Computed values

According to r2SCAN+D3(BJ), ordered Sn₀.₅Ge₀.₂₅Si₀.₂₅O₂ [P2/m] ((001)-plane biaxial strain: +0.75%) has an electron effective mass of 0.23 mₑ. According to PBE, BaAl2TiO6 [P4/mmm] has a theoretical density of 5.224 g/cm^3, an average nearest-neighbor distance ⟨dNN⟩ of 2.005 Å, a lattice parameter a of 3.772 Å, a unit cell dimension c of 7.489 Å and an average of the 12 shortest interatomic distances from the Ti site of 2.525 Å. At the vdW-DF-cx level, MnFe₄Pt₂Ni₃ [Pm] shows a net magnetic moment μ of 1.71 Bohr magnetons per atom. In experiments on AgBiS2 (phase not stated), the band gap is 0.9 eV (reflectivity). According to PBE, AgBiS₂ [R3̄m] has a computed bandgap of 0.49 eV. According to GFN1-xTB (tight binding), Ge4Sn [I-4m2] has a Hill shear modulus of 27.65 GPa, a Hill-averaged Young's modulus of 72.98 GPa, a C11 of 104.2 GPa, a C12 of 45.08 GPa, a C13 of 53.34 GPa and a C33 of 95.76 GPa. At the PBEsol level, Mo₃Ru₆Co [P3m1] ((0001)-plane biaxial strain: -1.5%) shows a net magnetic moment μ of 0.13 Bohr magnetons per atom. According to PET-OMat-S (machine-learned potential), SrAl₂TaO₆ [P4/mmm] (at p = 2 GPa) has an atomic volume of 10.1 Å3/atom. According to PBE, ordered CsCdCl₁.₅Br₁.₅ [P6̄m2] ((101̄0)-plane biaxial strain: +3%) has an E(ε) − E(0) of 4.067 meV per atom and a mean in-plane stress σ∥ (positive = tensile) of 0.680 GPa. According to PBE+D3(BJ), NbW₃S₈ [Cmcm] has an atomic volume of 17.6 Å3/atom. When AgMg (Pm-3m) is measured, the volume is 16.85 Å³/atom (diffraction). According to r2SCAN, B2 AgMg [Pm3̄m] has an atomic volume of 18.0 Å3/atom. At the r2SCAN+rVV10 level, cubic ZrO₂ [Fm3̄m] shows a harmonic mean of the directional hole effective masses of 0.704 mₑ. According to MACE-MPA-0 (machine-learned potential), K₃TaNb₂O₉ [Amm2] ((100)-plane biaxial strain: +4.5%) has an atomic volume of 14.4 Å3/atom. According to r2SCAN, CdZn7O8 [Amm2] has an atomic volume of 12.3 Å3/atom. At the PET-OMat-S (machine-learned potential) level, ordered In₀.₅Ga₀.₅P₀.₇₅As₀.₂₅ [R3m] (uniaxial strain ε = +1% along [0001]) shows an atomic volume of 24.5 Å3/atom. According to LDA, w-BN [P63mc] has a harmonic mean of the directional hole effective masses of 0.701 mₑ. At the MACE-MPA-0 (machine-learned potential) level, Heusler TmAu2In [Fm-3m] shows a bulk modulus B0 of 89 GPa. At the PBE level, In₂Ga₂Al₃As₇ [I4̄m2] shows a heat of formation of -0.39 eV atom⁻¹. At the HSE06@PBE level, K₂PbF₆ [Fm3̄m] shows a computed smallest valence-to-conduction band gap at the same k-point of 5.501 eV. In the lab, TiFeO3 (R-3) shows a volume of 10.53 Å³/atom (diffraction). According to PBEsol, ilmenite TiFeO₃ [R3̄] has an atomic volume of 10.1 Å3/atom. At the PBEsol level, In₃Ga₂N₄As [Imm2] shows a theoretical density of 6.482 g/cm^3, an average nearest-neighbor distance ⟨dNN⟩ of 2.104 Å, a lattice parameter a of 3.453 Å, a b lattice parameter of 3.590 Å, a unit cell dimension c of 25.41 Å and an average of the 4 shortest interatomic distances from the N site of 2.108 Å. According to PBEsol, ZrSn₃S₈ [R3̄m] has a bulk modulus B0 of 39 GPa. At the r2SCAN level, Hf₂TiVO₈ [Cm] (uniaxial strain ε = -0.75% along [001]) shows a largest local magnetic moment (spin contribution) of 1.012 μB, an E(ε) − E(0) of 0.497 meV per atom and an applied uniaxial stress (σ > 0 for tension) of -1.438 GPa. At the PBE level, ordered Sn₀.₅Ge₀.₅Si₂N₄ [Pm] shows an atomic volume of 11.9 Å3/atom. According to PET-MAD-S 1.6+D3(BJ) (machine-learned potential), ZrPtS₄ [P2/m] has a heat of formation of -1.11 eV atom⁻¹. According to RPBE, HfNbCN [R3m] has a DOS near EF (about ±0.2 eV) of 0.346 states/eV per atom and a mean magnitude of the group velocity on the Fermi surface of 6.378 10⁵ m/s. Experimentally, LaGaO3 (Pnma) has a band gap of 4.4 eV. At the HSE06@PBE level, rhombohedral perovskite LaGaO₃ shows a computed bandgap of 5.70 eV. At the PET-OMat-S (machine-learned potential) level, MoRu₄ [P6̄m2] ((0001)-plane biaxial strain: +2%) shows an atomic volume of 14.5 Å3/atom. At the rev-vdW-DF2 level, TaPt₃SSe₇ [P3m1] shows an atomic volume of 21.3 Å3/atom. At the r2SCAN level, SrAlSi [P6̄m2] shows an atomic volume of 24.9 Å3/atom. At the PBE level, HfFeSi2 [Immm] shows an atomic volume of 14.0 Å3/atom. According to PBE, alpha-CdSO4 [Pmn21] (+2% biaxial strain in the (100) plane) has an E(ε) − E(0) of 1.155 meV per atom and a mean in-plane stress σ∥ (positive = tensile) of 1.026 GPa. Measurements on unstrained KTa0.5Nb0.5O3 (alloy) find a band gap of 3.6 eV. At the HSE06@PBE level, ordered KTa₀.₅Nb₀.₅O₃ [P4/mmm] ((001)-plane biaxial strain: -1%) shows a computed bandgap of 3.52 eV.